DFT results

Al3CuPt4 in P2/m | HSE06 | atomic volume 14.1 Å³ per atom
DyPtSb in I-4m2 | PBEsol | atomic volume 23.3 Å³ per atom
W2NbTiC3 in Cm | mBEEF | atomic volume 11.4 Å³ per atom
ZnS in P63mc, +2.25% uniaxial strain along [1-100] | PBEsol | atomic volume 19.4 Å³ per atom [experimental value: unstrained ZnS (16-layer polytype, P63mc): volume = 19.78 Å³/atom (diffraction)]
Fe3Pt in P2/m | rev-vdW-DF2 | atomic volume 12.8 Å³ per atom [experimental value: Fe3Pt (Pm-3m): volume = 14.49 Å³/atom (diffraction)]
Ru2RhNi2Pt5 in R-3m | SevenNet-l3i5 (machine-learned potential) | atomic volume 14.5 Å³ per atom
Rh2FeS4 in P-1, +1% strain applied along the [001] axis | PBEsol | atomic volume 14.7 Å³ per atom
NaAs3O4I2 in Amm2, at 2 GPa | r²SCAN | atomic volume 17.1 Å³ per atom
Pb7SnS6Se2 in C2/m, -1% biaxial strain in the (100) plane | HSE06 | atomic volume 26.7 Å³ per atom
HgNi4Hf in F-43m | LDA | atomic volume 12.6 Å³ per atom
FeRh4 in R-3m | PET-OMat-S (machine-learned potential) | atomic volume 13.7 Å³ per atom
thoreaulite (SnTa2O6), P = 5 GPa | PBEsol | atomic volume 12.3 Å³ per atom [experimental value: SnTa2O6 (Cc) at ambient pressure: volume = 12.85 Å³/atom (diffraction)]
Pd3NiCo4 in R-3m | PBEsol | atomic volume 12.2 Å³ per atom
Al2Rh4FeHg in P4/mmm | HSE06 | atomic volume 14.2 Å³ per atom
ZnPt6Sc in P4/mmm | r2SCAN+SOC | atomic volume 15.2 Å³ per atom
Ga2AlAs3 in Cmc21 | PBEsol | atomic volume 22.8 Å³ per atom
HfZn2SiO6 in R3 | OFR2 | atomic volume 9.9 Å³ per atom
β-cristobalite-type GeO2 in I-42d | Hartree-Fock | atomic volume 17.4 Å³ per atom [experimental value: GeO2 (P42/mnm): volume = 9.23 Å³/atom (diffraction)]
Ir2MoTiY in I-4m2 | HSE06 | atomic volume 19.0 Å³ per atom
Mg2Zn3S5 in Imm2, -1% uniaxial strain along [010] | PBEsol | atomic volume 20.4 Å³ per atom
Cr3Ge in Pm-3n | mBEEF | atomic volume 11.4 Å³ per atom
Ag2SrSeTe in P3m1, -1.5% biaxial strain parallel to (10-10) | r²SCAN | atomic volume 26.7 Å³ per atom
Ta2Ir in I4/mmm, +1% uniaxial strain along [001] | PET-MAD-S 1.6 (machine-learned potential) | atomic volume 17.0 Å³ per atom
Sb2Se2Te in R-3m, -2% strain applied along the [11-20] axis | rVV10 | atomic volume 29.8 Å³ per atom [experimental value: unstrained Sb2Se2Te (R3m): volume = 28.79 Å³/atom (diffraction)]
Al6WTi in C2/m | MACE-MPA-0 (machine-learned potential) | atomic volume 14.9 Å³ per atom
ordered Ba1.5Sr0.5MgSi2O7 in Cm, +2% strain applied along the [010] axis | HSE06 | atomic volume 15.0 Å³ per atom
ordered SrCd0.5Zn0.5OSe in P3m1 | r²SCAN | atomic volume 21.9 Å³ per atom
Cu2NiCo3 in P4mm, -0.5% biaxial strain parallel to (001) | r²SCAN | atomic volume 11.0 Å³ per atom
Ti2InN in P63/mmc, +1.5% biaxial strain in the (0001) plane | PBEsol | atomic volume 14.3 Å³ per atom
Ag4Mg5Tl in P4/mmm, +4.5% biaxial strain in the (001) plane | PET-OMat-S (machine-learned potential) | atomic volume 20.4 Å³ per atom
ordered Mo3Sn0.5Si0.5 in P4/mmm | PET-OMAD-S (machine-learned potential) | atomic volume 15.4 Å³ per atom
C13H6Cl2N3O2 in P2_1/c | HSE06+D3 | atomic volume 12.2 Å³ per atom [experimental value: volume = 12.42 Å³/atom (293 K, diffraction)]